Simulation summary

Crystal & Symmetry & System & Theory & Remark & Result & observed \\
\hline
FePtNi$_2$ & Pmm2, no. 25 & - & EAM (force field) & - & atomic volume 11.7 Å³/atom & - \\
GeSSe & P3m1, no. 156 & - & PBE+D3(BJ) & - & atomic volume 20.8 Å³/atom & - \\
TaC & P6$_3$mc, no. 186 & - & PET-OMat-S (machine-learned potential) & - & elastic constant C$_{44}$ 57.83 GPa & - \\
Mn$_2$PF & Pm, no. 6 & - & GGA-PBE & - & electronic DOS in a window of about ±0.4 eV centered on the Fermi energy 0.354 states/eV per atom; highest spin moment of any atom 3.700 μ_B & - \\
InAuS3 & C2/c & +1.2% biaxial strain in the (100) plane & GGA-PBE & - & lattice parameter a 5.387 Å; b 12.26 Å; cell parameter along the c axis 7.501 Å; calculated density 5.799 g/cm³; nearest-neighbor distance averaged over all atoms 2.425 Å; shortest bond length from In to its first coordination sphere 2.584 Å & - \\
YScSi2O7 & C2 & - & DFT-LDA & - & atomic volume 11.7 Å³/atom & - \\
TiSnS$_3$Te & P3m1, no. 156 & +0.5% biaxial strain in the (0001) plane & PBE+D3(BJ) & - & ε$_⊥$ (normal to the (0001) plane) -0.312 % & - \\
Cu$_2$CoMnO$_4$ & I$\bar{4}$m2, no. 119 & - & PW91 & - & heat of formation -0.86 eV/atom & - \\
ordered PbGe$_{0.5}$Sn$_{0.5}$ & P3m1, no. 156 & - & PET-MAD-S 1.6 (machine-learned potential) & - & G$_{VRH}$ 15.65 GPa; Young's modulus (Voigt–Reuss–Hill average) 41.57 GPa; elastic constant C$_{11}$ 63.89 GPa; elastic constant C$_{12}$ 30.74 GPa; elastic constant C$_{13}$ 25.32 GPa; elastic constant C$_{33}$ 72.29 GPa & - \\
SrCaTi$_2$O$_6$ & I$\bar{4}$2m, no. 121 & +1.5% shear strain between [100] and [001] & r²SCAN+D3(BJ) & doubtful & harmonic average of the effective mass of holes over crystal directions 1.922 mₑ & - \\
gamma-GaSe & R3m & -1% biaxial strain in the (0001) plane & SevenNet-0+D3(BJ) (machine-learned potential) & without LO-TO splitting & ω$_{max}$(Γ) 291 cm⁻¹ & unstrained GaSe (γ, R3m): highest zone-centre phonon = 307.4 cm⁻¹ (single crystal, 298 K, A1 mode, Raman scattering) \\
ordered Ti$_{0.25}$Zr$_{0.75}$O$_2$ & Pmmm, no. 47 & - & vdW-DF-cx & - & calculated bandgap 1.78 eV & - \\
IrNi7Ge2Si6 & Pm & +3% biaxial strain in the (001) plane & GGA-PBE & - & distance from nickel to the furthest atom in its first coordination sphere 2.938 Å; ε$_⊥$ (normal to the (001) plane) -3.012 % & - \\
NbRu & P4/mmm, no. 123 & - & PW91 & - & softest optical mode frequency at q = 0 (negative if unstable) 108.8 cm⁻¹ & - \\
ordered Cd$_{0.5}$Zn$_{0.5}$Se & R3m, no. 160 & - & GGA-PBE & - & calculated bandgap 0.60 eV & Cd0.5Zn0.5Se (alloy, F-43m): band gap = 2.1 eV (experimental value quoted from Adachi's 2009 compilation) \\
2H-WSe$_2$ & - & +1% biaxial strain in the (0001) plane, other dimensions held & HSE06@PBE & - & calculated bandgap 1.27 eV & WSe2 (P63/mmc): band gap = 1.2 eV (n-type) \\